Hf$_{2}$Zr$_{2}$N$_{3}$ in I4/mmm
functional: r²SCAN
electrical resistivity at 300 K: 44.2 μΩ cm

PdAu$_{2}$In in P4/mmm
functional: GGA-PBEsol
electrical resistivity at 300 K: 12.5 μΩ cm

TaW$_{2}$Ge$_{6}$ in C222
functional: r²SCAN
electrical resistivity at 300 K: 66.5 μΩ cm

CaNiZn$_{4}$ in P$\bar{6}$m2
functional: GGA-PBEsol
electrical resistivity at 300 K: 16.1 μΩ cm

Ca$_{2}$LaSc in P4mm
functional: r²SCAN
remark: doubtful
electrical resistivity at 300 K: 86.7 μΩ cm

Cu$_{5}$ZnAl$_{2}$ in Cmmm, with the lattice vectors of Ni$_{5}$ZnAl$_{2}$
functional: r²SCAN
electrical resistivity at 300 K: 3.1 μΩ cm

LaAu in Cmcm
functional: GGA-PBEsol
electrical resistivity at 300 K: 23.8 μΩ cm

Li3O in P-31m
functional: GGA-PBEsol
remark: doubtful
electrical resistivity at 300 K: 44.1 μΩ cm

α-zirconium in P6$_{3}$/mmc
functional: r²SCAN
electrical resistivity at 300 K: 42.0 μΩ cm
expt.: resistivity 41 μΩ cm (α, 293 K)

La$_{2}$AgIn$_{3}$ in Cm
functional: GGA-PBEsol
electrical resistivity at 300 K: 71.0 μΩ cm

SrZn$_{3}$Ag$_{2}$ in P6/mmm, with the lattice vectors of SrAu$_{3}$Ag$_{2}$
functional: GGA-PBEsol
electrical resistivity at 300 K: 16.6 μΩ cm

ZrNiSi$_{2}$ in P4mm
functional: r²SCAN
electrical resistivity at 300 K: 24.8 μΩ cm

CaPtAs in P$\bar{6}$m2
functional: r²SCAN
electrical resistivity at 300 K: 25.2 μΩ cm

Ta2MoCB2 in Pm
functional: GGA-PBEsol
electrical resistivity at 300 K: 44.8 μΩ cm

CaIn3 in Pm-3m
functional: GGA-PBEsol
electrical resistivity at 300 K: 10.7 μΩ cm

CaRuCoSi$_{2}$ in I$\bar{4}$m2
functional: GGA-PBEsol
electrical resistivity at 300 K: 22.3 μΩ cm

ZrNi$_{4}$Ag in F$\bar{4}$3m, -1.2% equibiaxial strain in (001)
functional: r²SCAN
electrical resistivity at 300 K: 12.1 μΩ cm

Nb6WAl in Pm-3
functional: GGA-PBEsol
electrical resistivity at 300 K: 44.0 μΩ cm

Mg$_{2}$Y$_{3}$Ag in P4/mmm, with the lattice vectors of Mg$_{2}$Sc$_{3}$Ag
functional: GGA-PBEsol
electrical resistivity at 300 K: 44.5 μΩ cm

LaNi$_{2}$P$_{2}$ in I4/mmm, at p = 2.5 GPa
functional: GGA-PBEsol
electrical resistivity at 300 K: 21.4 μΩ cm
expt.: LaNi2P2 (I4/mmm) at ambient pressure: resistivity 152 μΩ cm (polycrystal, 300 K, four-probe ac)

LaIr$_{2}$SiAs in I4mm
functional: GGA-PBEsol
electrical resistivity at 300 K: 25.6 μΩ cm

AgAuIn$_{4}$ in P4/mmm, with the lattice vectors of NiAuIn$_{4}$
functional: GGA-PBEsol
electrical resistivity at 300 K: 6.4 μΩ cm

Ti$_{3}$MoC$_{3}$N in Amm2
functional: r²SCAN
electrical resistivity at 300 K: 34.5 μΩ cm

ZrTi$_{2}$CuO in I4/mcm
functional: r²SCAN
electrical resistivity at 300 K: 90.5 μΩ cm